First-principles data

crystal  space group  case  theory  result  experiment
Cd2Zn3Se2Te3  R3m  -  DFT-PBE  B0 43 GPa  -
LuSnPBr  R3m  +1.5% uniaxial strain along [0001], other dimensions held  DFT-r2SCAN  DOS within ~0.2 eV of EF 0.522 states/eV per atom; Fermi-surface average of vF 2.544 10⁵ m/s  -
ScTeCl  -  sheet, -1% uniaxial strain along a shortest lattice vector  HSEsol  calculated band-gap energy 2.95 eV  -
Sc3Ga2N5 (scandium gallium nitride)  #12  -  DFT (LDA)  effective mass of electrons 0.39 m0  -
CsSnIBr2  #123  uniaxial [110] strain of -2%  DFT-r2SCAN  calculated smallest direct gap 0.414 eV  unstrained CsSnIBr2 (alloy, Pm-3m): band gap 1.65 eV (optical absorption onset)
Ga5ScN6 (gallium scandium nitride)  #8  -  DFT-PBEsol  crystallographic density Dx 5.593 g/cm^3; average nearest-neighbor distance 1.951 Å; lattice parameter a 16.87 Å; b lattice parameter 3.231 Å; unit-cell edge length c 5.202 Å; conventional unit-cell parameter β 90.18 degrees  -
tin(II) sulfide  -  sheet, -1.5% in-plane biaxial strain  DFT-PBE  VBM depth below vacuum 4.56 eV  -
In2GaAlO6 (indium gallium aluminum oxide)  #146  -  MACE-MPA-0 (machine-learned potential)  lowest optical phonon frequency at Γ (imaginary shown as negative) 131.3 cm-1  -